Calculations on SrSnSSe in P4/mmm, no. 123 with LDA yield a cell volume per atom of 26.0 Å3/atom.
Calculations on TiRh3 in P63/mmc with MS0 (remark: doubtful: it includes the strain energy of another functional's geometry) yield a ΔEf of -0.69 eV/atom.
Calculations on Ru2PtNi in Cmmm, no. 65 with PBEsol yield an electronic DOS in a window of about ±0.2 eV centered on the Fermi energy of 1.473 states/eV per atom, a Fermi-surface average of vF of 3.588 10⁵ m/s, a G_VRH of 153.4 GPa, a modulus of elasticity (Hill average) of 393.4 GPa, an isotropically averaged Drude plasma energy of 7.535 eV and an orientation-averaged ρλ product of 4.187 10⁻¹⁶ Ω m².
Calculations on ordered Mg0.2Cd0.8Se in R3m, no. 160 (+1.2% equibiaxial strain in (0001)) with r²SCAN yield a computed min. direct gap of 1.284 eV.
Calculations on corundum-type V2O3 in R-3c, no. 167 ([0001] axis strained uniaxially by +1.6%) with PBEsol+DMFT yield a largest long-lived d-shell local moment in the paramagnetic state of 1.585 μ_B, a max. instantaneous d moment of 2.050 μ_B and a quasiparticle mass enhancement factor m*/mb of 4.672.
With AM05+U, we obtain for TiO in P-62m (-2.4% biaxial strain in the (10-10) plane, other dimensions held) an electronic DOS in a window of about ±0.2 eV centered on the Fermi energy of 0.105 states/eV per atom, an E_strained − E_unstrained of 22.32 meV atom⁻¹ and a mean in-plane stress (negative in compression) of -14.21 GPa.
Calculations on Si3C2 in Cm, no. 8 (-0.8% equibiaxial strain in (001)) with PBEsol yield an electronic DOS in a window of about ±0.2 eV centered on the Fermi energy of 0.143 states/eV per atom, an E_strained − E_unstrained of 1.278 meV atom⁻¹ and a mean in-plane stress (negative in compression) of -2.196 GPa.
Calculations on Be3Hg2ZnS6 in P3m1, no. 156 (-1.2% equibiaxial strain in (0001)) with TASK yield a computed min. direct gap of 0.878 eV.
With LDA, we obtain for GaBAl4N6 in Cm, no. 8 a ⟨ε∞⟩ of 4.901 and a mean long-wavelength refractive index of 2.214.
With r²SCAN, we obtain for Sr2CaSbBr2Cl in P4/mmm, no. 123 (remark: without LO-TO splitting) a highest-frequency Γ mode without LO–TO splitting of 193 cm-1.
With PET-OMat-S (machine-learned potential), we obtain for LaNi3Cu2 in P6/mmm, no. 191 a cell volume per atom of 14.7 Å3/atom.
Calculations on KHBr2 in I4/mcm, no. 140 with PET-MAD-S 1.6 (machine-learned potential) yield an elastic stiffness constant C44 of 5.96 GPa, a Poisson's ratio from the Hill-averaged bulk and shear moduli of 0.255, an aggregate compressional wave velocity VP of 2.849 km/s, a transverse sound velocity vt of the polycrystalline aggregate of 1.633 km/s and a Debye temperature ΘD from the average sound velocity of 178.5 K.
Calculations on EuGe2-type BaSi2 (-0.75% equibiaxial strain in (10-10)) with PBEsol (remark: without LO-TO splitting) yield a highest-frequency Γ mode without LO–TO splitting of 425 cm-1. In the lab, BaSi2 (orthorhombic, Pnma) shows a highest zone-centre phonon of 486 cm⁻¹ (film, Raman microscopy).
Calculations on wolframite-type NiMoO4 with PBEsol+DMFT (remark: not the ground state) yield a largest long-lived d-shell local moment in the paramagnetic state of 1.838 μ_B and a max. instantaneous d moment of 1.888 μ_B.
Calculations on RaCd2Sb2 in P-3m1 (at 4 GPa) with PBEsol yield a cell volume per atom of 30.1 Å3/atom.
Calculations on Ba2O8I3Br in C2, no. 5 with r²SCAN (remark: doubtful: the cell and its end members may not have kept one structure) yield a mixing enthalpy with respect to Ccce BaO4Br2 and Ccce BaO4I2 of 0.629 meV atom⁻¹.